Simulation summary

At the r2SCAN level, trigonal Ti2N (dititanium nitride) in P-31m shows a heat of formation of -1.39 eV atom⁻¹. Experiment gives Ti2N (P42/mnm) a formation enthalpy of -397.4 kJ/mol (handbook value quoted as experimental).

According to r2SCAN, BaVO3 in P63/mmc has a heat of formation of -2.92 eV atom⁻¹.

At the r2SCAN+U+rVV10 level, monoclinic F9Mn2Rb3 in C2 shows a heat of formation of -2.95 eV atom⁻¹.

At the r2SCAN level, tetragonal AsBiY2 in I4_1/amd shows a heat of formation of -1.41 eV atom⁻¹.

According to PBE, K2PtSb2 in Cmcm has a heat of formation of -0.44 eV atom⁻¹.

At the r2SCAN level, tetragonal CoO2Sr in I-42d shows a heat of formation of -1.98 eV atom⁻¹.

At the r2SCAN+rVV10 level, rhombohedral MnRh2Se3Te in R-3m shows a heat of formation of -0.56 eV atom⁻¹.

At the rev-vdW-DF2 level, tetragonal BeF2O2Si in P-42_1m shows a heat of formation of -2.97 eV atom⁻¹.

According to r2SCAN, tetragonal LiNdO2 in P-4m2 has a heat of formation of -2.94 eV atom⁻¹.

At the PBE level, triclinic H3MoO3 in P1 shows a heat of formation of -1.18 eV atom⁻¹.

At the r2SCAN level, Nd2CuZn in Fm-3m shows a heat of formation of -0.22 eV atom⁻¹.

According to r2SCAN, hexagonal Al3Hf5N in P6_3/mcm has a heat of formation of -0.74 eV atom⁻¹.

According to r2SCAN, tetragonal Cu2MnSnSe4 (copper manganese tin selenide) in I-4 has a heat of formation of -0.49 eV atom⁻¹.

According to PBE, triclinic CrMoO7V in P-1 has a heat of formation of -2.13 eV atom⁻¹.

According to r2SCANh, orthorhombic Al2BeS3Se in Pnma has a heat of formation of -1.21 eV atom⁻¹.

At the r2SCAN level, YCoAl in Cmcm (no spin) shows a heat of formation of -0.28 eV atom⁻¹.